DFT results

Within LDA, an isolated sheet of HfNI is found to have a theoretical VBM–CBM gap of 0.9 eV. monoclinic CdMn<sub>2</sub>ZnTe<sub>4</sub> (space group Cm, no. 8) was studied in GGA-PBE, where its magnetization M equals 1.2 Bohr magnetons per atom. Within HSE, an isolated sheet of GaN is found to have an ionization energy of 6.1 eV. Within GGA-PBEsol, trigonal Sc<sub>3</sub>Ga<sub>2</sub>Al<sub>3</sub>N<sub>8</sub> (space group P3m1, no. 156) is found to have a V/N of 12 A^3/atom. Within GGA-PBE, GeCSi2O8 (space group P3) is found to have a CBM effective mass of 0.82 m₀. AgScPt3O8 (space group R3m) was studied in MACE-MPA-0+D3(BJ) (machine-learned potential), where its lowest zone-center optical phonon frequency (negative if imaginary) equals 87.19 cm-1. Within RPBE, monoclinic In<sub>7</sub>GaPSb<sub>7</sub> (space group Cm, no. 8) (remark: doubtful: it includes the strain energy of another functional's geometry) is found to have a heat of formation of -0.1 eV atom⁻¹. Within GGA-PBEsol, tetragonal HfZrSi<sub>2</sub>O<sub>8</sub> (space group I-4m2, no. 119) is found to have a heat of formation of -3.3 eV atom⁻¹. Within HSEsol, tetragonal BaTiO<sub>3</sub> is found to have a theoretical VBM–CBM gap of 3.2 eV. In experiments on it, the band gap is 3.3 eV. Within GFN1-xTB (tight binding), trigonal TaWMo<sub>2</sub>S<sub>8</sub> (space group P3m1, no. 156) (remark: without LO-TO splitting) is found to have a highest optical phonon frequency at Γ of 441 cm-1. wurtzite SiC was studied in GGA-PBEsol, where its crystal density equals 3.214 g/cm3, its ⟨d<sub>NN</sub>⟩ equals 1.884 angstrom, its a equals 3.078 angstrom, its lattice parameter c equals 5.050 angstrom and its average distance from the C site to its 4 nearest neighbors equals 1.888 angstrom. Experiment gives it a density of 3.2 g/cm³ (2H wurtzite, single crystal, X-ray density, X-ray diffraction) and a = 3.079, c = 5.053 Å (2H wurtzite, single crystal, X-ray diffraction). Within optB88-vdW, CdZnGa4O8 (space group F-43m) is found to have a V/N of 11 A^3/atom. Within GGA-PBE, α-PbF<sub>2</sub> is found to have a static dielectric constant κ of 41. As measured, PbF2 (phase not stated) has a static permittivity of 26.3 (298 K). Sc2Hf2O5Se2 (space group I4/mmm) (at 4 GPa) was studied in r²SCAN, where its CBM effective mass equals 0.59 m₀. Within GGA-PBEsol, monoclinic ordered Si<sub>0.75</sub>Ge<sub>0.25</sub>O<sub>2</sub> (space group C2, no. 5) is found to have a heat of formation of -2.6 eV atom⁻¹. Within HSE06@PBE, monoclinic HfGeSi<sub>4</sub>N<sub>8</sub> (space group Pm, no. 6) (+0.75% axial strain in the [010] direction) is found to have a theoretical E<sub>g</sub>^dir of 4.324 eV. Within r²SCAN, hexagonal Si<sub>2</sub>CGe (space group P-6m2, no. 187) is found to have a theoretical VBM–CBM gap of 0.0 eV. Within MACE-MPA-0 (machine-learned potential), orthorhombic FeCo<sub>2</sub>Ni<sub>4</sub>Cu (space group Pmm2, no. 25) is found to have a compression modulus of 192 GPa. Within GGA-PBEsol, Co3Pt2Cu3 (space group P-4m2) (+2.25% uniaxial strain along [001]) is found to have a V/N of 12 A^3/atom. Within GGA-PBEsol, monoclinic Pb<sub>2</sub>Se<sub>2</sub>VO<sub>8</sub>Cl (space group P2<sub>1</sub>, no. 4) (at 6 GPa) is found to have a V/N of 14 A^3/atom. In the lab, Pb2Se2VO8Cl (P21) at ambient pressure shows a volume of 15.75 Å³/atom (293 K, diffraction). monoclinic ordered Si<sub>1.5</sub>Ge<sub>3.5</sub>C (space group Cm, no. 8) was studied in r²SCAN, where its density of states N(E) averaged over approximately E<sub>F</sub> ± 0.4 eV equals 0.086 states/eV per atom. tetragonal SrAl<sub>2</sub>HfO<sub>6</sub> (space group P4/mmm, no. 123) was studied in GGA-PBE, where its m<sub>h</sub>* (harmonic average over directions) equals 0.828 m₀. hexagonal SmO (space group P6<sub>3</sub>/mmc, no. 194) (at 12 GPa) was studied in GGA-PBE, where its density of states N(E) averaged over approximately E<sub>F</sub> ± 0.2 eV equals 2.914 states/eV per atom, its mean carrier speed at the Fermi energy equals 0.400 10⁵ m/s, its spin polarization around the Fermi energy equals 97.80 %, its maximum site-projected spin moment equals 5.470 Bohr magnetons and its relative enthalpy (rocksalt structure taken as zero) equals 218.8 meV atom⁻¹. Within GGA-PBE, an isolated sheet of InCl (keeping the InBr lattice) is found to have a CBM effective mass of 0.37 m₀.